Calculated properties

* BaSrTi₂O₆ (space group Fm-3m, no. 225), -4.5% (001) biaxial strain: GGA-PBE density 5.788 g/cm³, mean distance to the nearest neighbour 2.093 Å, shortest distance from Sr to its first shell of neighbours 2.691 Å, longest distance from Sr to its first shell of neighbours 2.807 Å, strain normal to the (001) plane 3.589 %
* LiPdGa2 (space group Fm-3m): GGA-PBE density 7.089 g/cm³, mean distance to the nearest neighbour 2.679 Å, lattice constant a 6.187 Å, mean distance from the Pd site to its 8 nearest neighbours 2.679 Å; vs lab value: a = 6.055 Å (diffraction)
* AuCuO (space group Cmme, no. 67): GGA-PBEsol density 10.33 g/cm³, mean distance to the nearest neighbour 1.902 Å, lattice constant c 4.262 Å
* Sn₃S₂Se (space group C2/m, no. 12), ordered C2/m structure: GGA-PBEsol density 5.662 g/cm³, mean distance to the nearest neighbour 2.872 Å, lattice constant a 7.102 Å, lattice constant b 12.32 Å, lattice constant c 7.106 Å, β of the conventional cell 109.6 °
* B₂NSb (space group P-6m2, no. 187): rev-vdW-DF2 density 4.247 g/cm³, mean distance to the nearest neighbour 1.940 Å, lattice constant a 3.361 Å, lattice constant c 6.290 Å, mean distance from the Sb site to its 3 nearest neighbours 1.940 Å
* hexagonal CsMgCl3 (space group P63/mmc): GGA-PBE density 2.908 g/cm³, mean distance to the nearest neighbour 2.761 Å, lattice constant a 7.450 Å, lattice constant c 6.261 Å, mean distance from the Mg site to its 6 nearest neighbours 2.519 Å; vs lab value: density 3.07 g/cm³ (hexagonal, CsNiCl3 type, single crystal, directly measured density), a = 7.269, c = 6.187 Å (hexagonal, CsNiCl3 type, single crystal, X-ray diffraction)
* TiMoCu₆ (space group Pmm2, no. 25): r²SCAN density 8.646 g/cm³, mean distance to the nearest neighbour 2.521 Å, lattice constant a 4.221 Å, lattice constant b 5.580 Å, lattice constant c 4.282 Å, mean distance from the Mo site to its 12 nearest neighbours 2.618 Å
* GaY₂BN₄ (space group P3m1, no. 156): GGA-PBEsol density 4.844 g/cm³, mean distance to the nearest neighbour 1.880 Å, lattice constant a 3.440 Å, lattice constant c 10.52 Å, mean distance from the Y site to its 4 nearest neighbours 2.177 Å